First-principles data

Sn₂SSe₃ [P3m1], (0001) plane strained biaxially by +1%
functional: PBE
theoretical band gap Eg: 0.45 eV

Ga6TeS2Se3 [P321], -2.4% biaxial strain in the (0001) plane
functional: HSE06@PBE
theoretical band gap Eg: 2.01 eV

Ag9InSnSb [P4mm], +2.4% uniaxial strain along [110]
functional: PBEsol
theoretical band gap Eg: 0.00 eV

cubic strontium titanium oxide [Pm3̄m]
functional: optB88-vdW
theoretical band gap Eg: 1.79 eV
expt.: band gap = 3.25 eV (perovskite, ellipsometry)

LuAl₃O₆ [R3]
functional: PBEsol
theoretical band gap Eg: 4.95 eV

L21 NbRu₂Al
functional: PW91
theoretical band gap Eg: 0.00 eV

Ag₂InGaSe₄ [I4̄], (110) plane strained biaxially by +2.4%
functional: PBE+rVV10L
remark: doubtful: the gap is so narrow that the bands may be crossed or inverted
theoretical band gap Eg: 0.11 eV
expt.: unstrained AgGa0.5In0.5Se2 (alloy, I-42d): band gap = 1.4 eV (optical transmission edge)

polar orthorhombic zirconium oxide
functional: PBE0@PBE
theoretical band gap Eg: 6.60 eV
expt.: ZrO2 (P21/c): band gap = 5.5 eV